TlMnAs3S6 (P31c): theory against experiment

Volume: calculated: DFT-r2SCAN 24.69 Å³/atom | lab: 23.61 Å³/atom (294 K, diffraction)